Simulation summary

| Crystal | Symmetry | System | Theory | Atomic volume [Å³ per atom] | expt. |
|---|---|---|---|---|---|
| trigonal SnSi5C6 | P3m1, No. 156 | uniaxial strain ∥ [11-20]: +1.5% | SevenNet-l3i5 (machine-learned potential) | 11.5 | - |
| K2NaAlF6 | Fm-3m | +1% biaxial strain in the (111) plane | PBE | 14.4 | unstrained K2NaAlF6 (Fm-3m): volume = 13.36 Å³/atom (diffraction) |